LaRhGe3 in I4mm, No. 107
functional: r²SCAN
ρ_calc: 7.690 g/cm^3
average nearest-neighbor distance: 2.590 angstrom
lattice parameter along the a axis: 4.435 angstrom
c-axis lattice parameter: 10.09 angstrom
average distance from the Rh site to its 5 nearest neighbors: 2.440 angstrom
experiment: a = 4.419, c = 10.049 Å (body-centred tetragonal, non-centrosymmetric, 300 K, powder XRD)

LaTaNi2Ge2 in P-3m1, No. 164
functional: r²SCAN
ρ_calc: 9.138 g/cm^3
average nearest-neighbor distance: 2.579 angstrom
lattice parameter along the a axis: 4.129 angstrom
c-axis lattice parameter: 7.169 angstrom
average distance from the Ta site to its 12 nearest neighbors: 2.720 angstrom

Cs2SnCl4I2 in I4/mmm, No. 139
functional: HSE
ρ_calc: 3.742 g/cm^3
average nearest-neighbor distance: 2.869 angstrom
lattice parameter along the a axis: 8.067 angstrom
c-axis lattice parameter: 10.64 angstrom
mean nearest-neighbour (NN) separation for iodine: 2.821 angstrom

KTlSi in P-6m2, No. 187
functional: r²SCAN
ρ_calc: 4.679 g/cm^3
average nearest-neighbor distance: 2.996 angstrom
lattice parameter along the a axis: 4.516 angstrom
c-axis lattice parameter: 5.456 angstrom
average distance from the Tl site to its 3 nearest neighbors: 2.607 angstrom

Be3HgS4 in P-43m
functional: r²SCAN
ρ_calc: 4.329 g/cm^3
average nearest-neighbor distance: 2.201 angstrom
lattice parameter along the a axis: 5.149 angstrom
average distance from Be to its 4 nearest neighbors: 2.164 angstrom
average distance from Hg to its 4 nearest neighbors: 2.459 angstrom

Be5SSe4 in R3m
functional: r²SCAN
ρ_calc: 3.924 g/cm^3
average nearest-neighbor distance: 2.192 angstrom
lattice parameter along the a axis: 3.610 angstrom
c-axis lattice parameter: 44.20 angstrom
average distance from the Be site to its 4 nearest neighbors: 2.211 angstrom

ordered TiGe0.5Si1.5 in P4/mmm, No. 123
functional: r²SCAN
ρ_calc: 4.793 g/cm^3
average nearest-neighbor distance: 2.664 angstrom
lattice parameter along the a axis: 4.575 angstrom
c-axis lattice parameter: 8.360 angstrom
average distance from the Ti site to its 10 nearest neighbors: 2.707 angstrom

CsVS3 in C2221
functional: r²SCAN
ρ_calc: 3.517 g/cm^3
average nearest-neighbor distance: 2.474 angstrom
lattice parameter along the a axis: 7.396 angstrom
b: 12.80 angstrom
c-axis lattice parameter: 5.584 angstrom
average first-shell bond length around the S site: 2.234 angstrom

antiperovskite Ti3InN, +3% [001] uniaxial strain
functional: r²SCAN
ρ_calc: 6.190 g/cm^3
average nearest-neighbor distance: 2.249 angstrom
min. In–1NN distance: 2.913 angstrom
longest center-to-vertex distance in the In coordination polyhedron: 2.980 angstrom
⟨ε_⊥⟩: -1.470 %
experiment: unstrained Ti3InN (cubic, Pm-3m): density 6.15 g/cm³ (X-ray density)

Ra4SrO5 in I4/m, No. 87
functional: r²SCAN
ρ_calc: 8.018 g/cm^3
average nearest-neighbor distance: 2.695 angstrom
lattice parameter along the a axis: 8.885 angstrom
c-axis lattice parameter: 5.623 angstrom
average distance from the Ra site to its 6 nearest neighbors: 2.848 angstrom

Mn6AlGaN2 in Fm-3m, No. 225
functional: r²SCAN
ρ_calc: 6.176 g/cm^3
average nearest-neighbor distance: 2.132 angstrom
lattice parameter along the a axis: 7.877 angstrom
average distance from the Mn site to its 2 nearest neighbors: 1.969 angstrom

TaNb2Co2Mo in Cmmm, No. 65
functional: r²SCAN
ρ_calc: 10.81 g/cm^3
average nearest-neighbor distance: 2.569 angstrom
lattice parameter along the a axis: 3.456 angstrom
b: 4.286 angstrom
c-axis lattice parameter: 12.04 angstrom
average distance from the Co site to its 8 nearest neighbors: 2.645 angstrom